When In$_3$Ru (space group P4$_2$/mnm, no. 136) (uniaxially strained by -3% along [001]) is calculated with r²SCAN, the volume is 22 Å³ per atom.
We ran r²SCAN on Ti$_2$PbSrO$_6$ (space group Imm2, no. 44) (uniaxially strained by +1.5% along [001]) and found that its volume is 12 Å³ per atom.
When B27-TiB (-1% (001) biaxial strain) is calculated with PET-MAD-S 1.6 (machine-learned potential), the volume is 10 Å³ per atom. Experiment gives unstrained TiB (Pnma) a volume of 10.67 Å³/atom (diffraction).
We ran LDA on NaTl-type LiZn (space group Fd-3m) and found that its volume is 13 Å³ per atom. In experiments on LiZn (Fd-3m), the volume is 15.14 Å³/atom (diffraction).
We ran GGA-PBE on AlCu$_2$Ti (space group P4mm, no. 99) and found that its volume is 14 Å³ per atom. In the lab, AlCu2Ti (Fm-3m) shows a volume of 13.66 Å³/atom (diffraction).
When AgInO (space group Cmme, no. 67) is calculated with LDA (remark: doubtful: it relaxed to a cell whose proportions differ from the given one's by over 8%), the volume is 17 Å³ per atom.
We ran CHGNet 0.3.0 (machine-learned potential) on NiPd (space group P$\bar{6}$m2, no. 187) (-0.75% (10$\bar{1}$0) biaxial strain) and found that its volume is 13 Å³ per atom.
When CaF2 (space group Fm-3m) (+1% uniaxial strain along [001]) is calculated with GGA-PBEsol, the volume is 13 Å³ per atom. As measured, unstrained CaF2 (Fm-3m) has a volume of 13.50 Å³/atom (100 K, diffraction).
When Zn$_2$MgO$_3$ (space group Imm2, no. 44) (uniaxially strained by +2.4% along [001]) is calculated with rigid-ion Morse (force field), the volume is 12 Å³ per atom.
When In$_5$P$_2$As$_3$ (space group Imm2, no. 44) (-0.75% (010) biaxial strain) is calculated with PET-OMat-S (machine-learned potential), the volume is 28 Å³ per atom.
When CoPdLa$_4$O$_8$ (space group C2/m, no. 12) is calculated with GGA-PBE, the volume is 15 Å³ per atom.
When SnAuLu (space group F$\bar{4}$3m, no. 216) is calculated with GGA-PBEsol, the volume is 24 Å³ per atom. When it is measured, the volume is 23.58 Å³/atom (diffraction).
When SnSeTe (space group R3m, no. 160) is calculated with rev-vdW-DF2, the volume is 29 Å³ per atom.
When Ga$_2$ZnSe$_4$ (space group Aem2, no. 39) is calculated with PET-OMat-S (machine-learned potential), the volume is 25 Å³ per atom.
We ran PET-OMat-S+D3(BJ) (machine-learned potential) on pyrochlore Ti$_2$Yb$_2$O$_7$ and found that its volume is 11 Å³ per atom. Experimentally, it has a volume of 11.48 Å³/atom (293 K, diffraction).
We ran GGA-PBEsol on PbF$_2$ (space group P4$_1$2$_1$2, no. 92) and found that its volume is 18 Å³ per atom. Experimentally, PbF2 (Fm-3m) has a volume of 18.02 Å³/atom (diffraction).
We ran GGA-PBE on NbRuO$_4$ (space group Cmmm, no. 65) and found that its volume is 11 Å³ per atom.
We ran GGA-PBE on VHfO$_4$ (space group P2$_1$, no. 4) (+1% (010) biaxial strain) and found that its volume is 12 Å³ per atom.
We ran rigid-ion Morse (force field) on delafossite AlCuO$_2$ (space group R$\bar{3}$m, no. 166) and found that its volume is 10 Å³ per atom. As measured, it has a volume of 10.04 Å³/atom (diffraction).
We ran Stillinger-Weber (force field) on Zn$_5$S$_3$Se$_2$ (space group R3m, no. 160) (+3% (10$\bar{1}$0) biaxial strain) and found that its volume is 22 Å³ per atom.
When PbSi2C3 (space group Imm2) (+0.8% uniaxial strain along [010]) is calculated with PBEsol+D3(BJ), the volume is 12 Å³ per atom.
We ran rev-vdW-DF2 on BiZnPbI (space group P$\bar{6}$m2, no. 187) and found that its volume is 35 Å³ per atom.
When CrSe2 (space group P-3m1) is calculated with rev-vdW-DF2, the volume is 20 Å³ per atom.
We ran GGA-PBEsol on Hg$_4$S$_3$Te (space group I$\bar{4}$2m, no. 121) (I$\bar{4}$2m-ordered) and found that its volume is 28 Å³ per atom.
When Si$_5$Ge$_3$ (space group P$\bar{4}$3m, no. 215) (P = 2 GPa) is calculated with SevenNet-0 (machine-learned potential), the volume is 21 Å³ per atom.
When L12 FeNi$_3$ is calculated with GGA-PBEsol, the volume is 11 Å³ per atom. When FeNi3 (Pm-3m) is measured, the volume is 11.14 Å³/atom (diffraction).
When Ga (space group I$\bar{4}$3d, no. 220) (-0.5% (111) biaxial strain) is calculated with GGA-PBE, the volume is 19 Å³ per atom. Experimentally, unstrained Ga (Cmcm) has a volume of 18.63 Å³/atom (220 K, diffraction).
We ran PET-OMat-S+D3(BJ) (machine-learned potential) on Zn$_4$TeSe$_3$ (space group P$\bar{4}$3m, no. 215) (P = 8 GPa) and found that its volume is 22 Å³ per atom.
When NiCoRu$_6$Si$_4$ (space group Pm, no. 6) is calculated with PET-OMat-S (machine-learned potential), the volume is 13 Å³ per atom.
When Pb$_2$Cs$_2$Cl$_3$Br$_3$ (space group Pmmm, no. 47) is calculated with PET-MAD-S 1.6 (machine-learned potential), the volume is 39 Å³ per atom.
We ran MACE-MPA-0 (machine-learned potential) on Cr$_2$CoO$_4$ (space group F$\bar{4}$3m, no. 216) and found that its volume is 11 Å³ per atom. Measurements on Cr2CoO4 (Fd-3m) find a volume of 10.34 Å³/atom (diffraction).
When Hf3TaNb2C6 (space group P-3m1) (+1.2% biaxial strain in the (11-20) plane) is calculated with PET-MAD-S 1.6 (machine-learned potential), the volume is 12 Å³ per atom.